Computed values

cubic SbNa<sub>3</sub> (Fm-3m) was studied in PBE+D3(BJ), where its volume equals 25.0 Å³ per atom. As measured, SbNa3 (P63/mmc) has a volume of 29.48 Å³/atom (diffraction).

K<sub>2</sub>PdH<sub>4</sub> (I4/mmm) was studied in DFT-PBE, where its theoretical band gap equals 2.67 eV.

Within PBE0@PBE, In4Se3S (P3m1) (+2% biaxial strain in the (0001) plane, other dimensions held) is found to have a theoretical smallest direct gap of 1.341 eV.

Within DFT (r2SCAN), PtPdNi<sub>2</sub> (R3m) (with the lattice vectors of FePdNi<sub>2</sub>) is found to have a magnetic moment of 0.50 μB per atom.

Within DFT (LDA), Pb<sub>2</sub>SeTe (P4mm) (ε_[001] = -1%, uniaxial) is found to have an energy relative to the unstrained cell of 0.863 meV/atom and a uniaxial stress, positive in tension of -0.951 GPa.

CuGaW<sub>2</sub>O<sub>8</sub> (P2) was studied in PET-OMat-S (machine-learned potential), where its volume equals 11.2 Å³ per atom.

Mg4Ga2O7 (P63/mmc) (at 16 GPa) was studied in PBE0@PBE, where its theoretical band gap equals 5.43 eV.

Within DFT-PBEsol, Na2InGa (F-43m) (remark: without LO-TO splitting) is found to have a highest zone-center phonon of 185 cm⁻¹.